{"formula": "KCu4As2", "sg": "R-3m, #166", "xc": "r²SCAN", "volume [Å³ per atom]": 17.8}
{"formula": "MoTe1.767S0.233", "sg": "P63/mmc, #194", "case": "disordered solid solution", "xc": "r2SCAN+rVV10", "volume [Å³ per atom]": 25.0}
{"formula": "Bi2Cu5B4O14", "sg": "P-1, #2", "xc": "r²SCAN", "volume [Å³ per atom]": 11.9}
{"formula": "Zn0.75Cu0.25WO4", "sg": "P2/c", "case": "random alloy", "xc": "r²SCAN", "volume [Å³ per atom]": 11.0}
{"formula": "Ba2Cu2CrF12", "sg": "P-1, #2", "xc": "r²SCAN", "volume [Å³ per atom]": 13.2}
{"formula": "6H-perovskite Ba3BiIr2O9", "xc": "r²SCAN", "volume [Å³ per atom]": 15.1, "lab value": "volume 15.04 Å³/atom (diffraction)"}
{"formula": "Ti0.5Ta0.5B2", "sg": "P6/mmm, #191", "case": "disordered solid solution", "xc": "r²SCAN", "volume [Å³ per atom]": 8.8}
{"formula": "LaSc0.625Lu0.375O3", "sg": "Pnma, #62", "case": "disordered solid solution", "xc": "r²SCAN", "volume [Å³ per atom]": 13.8}
{"formula": "Zr3TeCl7", "sg": "P3m1, #156", "xc": "r2SCAN+rVV10", "volume [Å³ per atom]": 27.7}
{"formula": "Zr2NiPAs", "sg": "P63/mmc", "case": "random alloy", "xc": "r²SCAN", "volume [Å³ per atom]": 16.8}
{"formula": "alpha-calcium pentafluoroaluminate", "sg": "C2/c, #15", "xc": "r²SCAN", "volume [Å³ per atom]": 13.1, "lab value": "volume 13.09 Å³/atom (diffraction)"}
{"formula": "BaIr0.5Fe1.5P2", "sg": "I4/mmm, #139", "case": "disordered solid solution", "xc": "r²SCAN", "volume [Å³ per atom]": 19.3}
{"formula": "CdSnP1.25As0.75", "sg": "I-42d, #122", "case": "disordered solid solution", "xc": "r2SCAN+rVV10", "volume [Å³ per atom]": 26.2}
{"formula": "Sr4Ir0.25Pd0.75O6", "sg": "R-3c, #167", "case": "disordered solid solution", "xc": "r²SCAN", "volume [Å³ per atom]": 14.8}
{"formula": "TiSc3Co4Ge7", "sg": "I4/mmm, #139", "case": "disordered solid solution", "xc": "r²SCAN", "volume [Å³ per atom]": 14.7}
{"formula": "Zr2CO", "sg": "R3m, #160", "xc": "r²SCAN", "volume [Å³ per atom]": 12.8}
{"formula": "WMo2O8", "sg": "P-3m1, #164", "xc": "r2SCAN+rVV10", "volume [Å³ per atom]": 15.1}
{"formula": "PaSbSe4", "sg": "C2/m", "xc": "r2SCAN+rVV10", "volume [Å³ per atom]": 29.8}
{"formula": "CsCl-type ScRu", "xc": "r²SCAN", "volume [Å³ per atom]": 16.3, "lab value": "volume 16.43 Å³/atom (diffraction)"}
{"formula": "La2NiPt0.5Ti0.5O6", "sg": "P21/c", "case": "random alloy", "xc": "r2SCAN+U", "volume [Å³ per atom]": 12.3}
{"formula": "Sr4Pt", "sg": "Cmce, #64", "xc": "r2SCAN+rVV10", "volume [Å³ per atom]": 45.1}
{"formula": "PdTi2S6", "sg": "P-1, #2", "xc": "r2SCAN+rVV10", "volume [Å³ per atom]": 19.3}
{"formula": "Ba6IrIn", "sg": "C2/m, #12", "xc": "r2SCAN+rVV10", "volume [Å³ per atom]": 51.8}
{"formula": "TaNb4", "sg": "I4/m", "xc": "r²SCAN", "volume [Å³ per atom]": 18.0}
{"formula": "AlV2O4", "sg": "I41/amd, #141", "xc": "r²SCAN", "volume [Å³ per atom]": 10.0, "lab value": "AlV2O4 (Fd-3m): volume 9.82 Å³/atom (diffraction)"}
{"formula": "Nb3Te0.5Bi0.5", "sg": "Pm-3n, #223", "case": "disordered solid solution", "xc": "r²SCAN", "volume [Å³ per atom]": 18.7}
{"formula": "Y2Mo0.25Ti1.75O7", "sg": "Fd-3m, #227", "case": "disordered solid solution", "xc": "r2SCAN+U", "volume [Å³ per atom]": 11.8}
{"formula": "orthorhombic MgGeN2", "sg": "Pna21", "xc": "r²SCAN", "volume [Å³ per atom]": 11.7}
{"formula": "AlZr4N3", "sg": "P63/mmc, #194", "xc": "r²SCAN", "volume [Å³ per atom]": 14.2}
{"formula": "Dy0.5In0.5TaO4", "sg": "P2/c, #13", "case": "disordered solid solution", "xc": "r²SCAN", "volume [Å³ per atom]": 12.3}
{"formula": "Ca3Zn4In2", "sg": "C2/m, #12", "xc": "r²SCAN", "volume [Å³ per atom]": 23.0}
{"formula": "pyrochlore Y2V2O7", "xc": "r2SCAN+U", "volume [Å³ per atom]": 11.4}